When PdRh3Ni (Cm) is calculated with r²SCAN, the volume is 13.4 Å³/atom.

When Ca2SiTeSe3 (Amm2) is calculated with PBEsol, the volume is 27.5 Å³/atom.

We ran PBEsol on Sc3As2S (P-3m1) and found that its volume is 18.9 Å³/atom.

Measurements on ZrN (Fm-3m) find a volume of 11.99 Å³/atom (diffraction). We ran MS0 on ZrN (P-62m) and found that its volume is 13.2 Å³/atom.

When HgMg2S2Te (P3m1) is calculated with r²SCAN, the volume is 26.7 Å³/atom.

We ran HSE06 on Co3RhPt2Al8 (Cm) and found that its volume is 13.6 Å³/atom.

When Cd3ZnS3Se (Pmm2) is calculated with PET-OMAD-S (machine-learned potential), the volume is 24.0 Å³/atom.

We ran HISS on LaRhGa4SiGe (P4mm) and found that its volume is 18.4 Å³/atom.